Calculated properties

With BEEF-vdW, we obtain for GaAlZn2Ag2Se6 (space group P1) a formation energy of -0.58 eV/atom.
With SevenNet-0 (machine-learned potential), we obtain for Cs2Na2SeTe (space group P4mm) a formation energy of -1.08 eV/atom.
Calculations on BaKSb (space group P63/mmc) with DFT-LDA yield a volume of 36.0 Å³/atom.
With SevenNet-l3i5 (machine-learned potential), we obtain for Ga3RuMg2 (space group R-3m) (ε_biax = -1% in the (0001) plane) an energy relative to the unstrained cell of 1.261 meV/atom and a mean in-plane stress, positive in tension of -1.214 GPa.
With hybrid DFT (HSE06), we obtain for GeSi3 (space group Cmcm) (under biaxial strain of -2.25% in the (001) plane, other dimensions fixed) a computed band gap of 0.87 eV.
With SCAN+rVV10, we obtain for Al2GaBAs4 (space group R3m) a volume of 20.4 Å³/atom.
With PET-OMat-S (machine-learned potential), we obtain for VNb3Ta4 (space group P4/mmm) a bulk modulus of 177 GPa.
Calculations on CuAu-ordered copper gallium diselenide with PET-OMAD-S (machine-learned potential) yield a shear modulus (Hill average) of 27.19 GPa, a Young's modulus (Hill average) of 71.88 GPa, an elastic constant C11 of 108.5 GPa, an elastic constant C12 of 36.49 GPa, an elastic constant C13 of 56.33 GPa and an elastic constant C33 of 88.83 GPa.
Calculations on Ga4InSb5 (space group Imm2) with r2SCANh yield a computed band gap of 0.62 eV.
Calculations on In2ScKBr6 (space group R3) with hybrid DFT (HSE06) yield a volume of 37.3 Å³/atom.
Calculations on Au4Rh3Ru (space group C222) with WC yield a volume of 15.4 Å³/atom.
Calculations on Zn2MgTe3 (space group Pmn21) with DFT (PBEsol) (remark: without LO-TO splitting) yield a highest zone-center phonon frequency of 271 cm-1.
With MGGAC, we obtain for NaK3O2 (space group P-4m2) a mean electron effective mass of 0.42 m_e.
Calculations on Zn7BeS5Se3 (space group P3m1) with DFT (r2SCAN) yield a mean electron effective mass of 0.19 m_e.
With DFT (r2SCAN), we obtain for Ag3Ni2La (space group P6/mmm) a resistivity times mean free path, ρλ (along c) of 15.60 10⁻¹⁶ Ω m².
Calculations on boron nitride (space group Fmm2) (under +6.75% shear between [001] and [100]) with TASK yield a computed smallest direct gap of 6.127 eV. Experimentally, BN (hexagonal (layered), P63/mmc) has a smallest direct gap of 6.42 eV (film, 300 K, photocurrent excitation spectroscopy).